Task: estimate the r2SCAN meta-GGA result for InGa5P6 (P3m1).
Answer: softest optical mode frequency at q = 0 (negative if unstable) 45.22 cm^-1, κ_l,avg (300 K) 50.02 W/m·K, phonon thermal conductivity κ_ph in the plane normal to c at 300 K 58.51 W/m·K and average κ_L at 300 K (isotopically pure) 52.89 W/m·K

Q: What does AM05 give for NaAuSnSe2 (P2/c)?
A: The direction-averaged hole mass m_h (harmonic mean) is 0.445 m_e.

Q: What does GGA-PBEsol give for Ca2Pb3O8 (C2/m) (at 15 GPa)?
A: The softest optical mode frequency at q = 0 (negative if unstable) is 62.85 cm^-1, the average electronic part of the relative permittivity is 4.561 and the n_avg (long-wavelength limit, mean over directions) is 2.136.

Q: What does r2SCAN meta-GGA give for SrLaAg2Sn2 (P-3m1) (on the lattice of SrLaAg2Ge2)?
A: The ρλ along the c-axis is 116.0 10⁻¹⁶ Ω m².

Q: What does PET-MAD-S 1.6 (machine-learned potential) give for ordered Sc0.6In0.4N (C2/m)?
A: The formation enthalpy is -1.30 eV/atom.

Q: What does HSE06 hybrid DFT give for Ge2Si (P-3m1)?
A: The calculated bandgap is 0.99 eV.

Task: estimate the GW (G0W0 from HSE06) result for Ba2SrPbSe4 (P2/m) (+1.5% biaxial strain in the (001) plane).
Answer: calculated E_g (direct) 3.288 eV

Task: estimate the MS1 result for TaAlCu4 (F-43m).
Answer: mean density of states in a window of roughly ±0.2 eV centred on E_F 0.825 states/eV per atom

Task: estimate the GGA-PBEsol result for Ti4AsInN2 (P-6m2) (on the lattice of Ti4AuInN2).
Answer: e-ph resistivity at 300 K (I ∥ ab) 66.98 μΩ cm, phonon resistivity ρ_ph parallel to c at T = 300 K 50.10 μΩ cm, electron-phonon mass enhancement parameter λ 0.477 and mean free path of electrons at 300 K 3.922 nm

Task: estimate the PET-OMat-S (machine-learned potential) result for In2AlGaN3As (Cm).
Answer: formation enthalpy -0.19 eV/atom

Q: What does r2SCAN+rVV10 give for TaIr (Cmcm)?
A: The mean atomic volume is 16.2 Å3/atom.
In the lab, TaIr (Pmma) shows a volume of 15.47 Å³/atom (diffraction).

Q: What does GGA-PBEsol give for BaAuZn2Si (I4mm)?
A: The electrical resistivity at 300 K is 17.9 μΩ cm.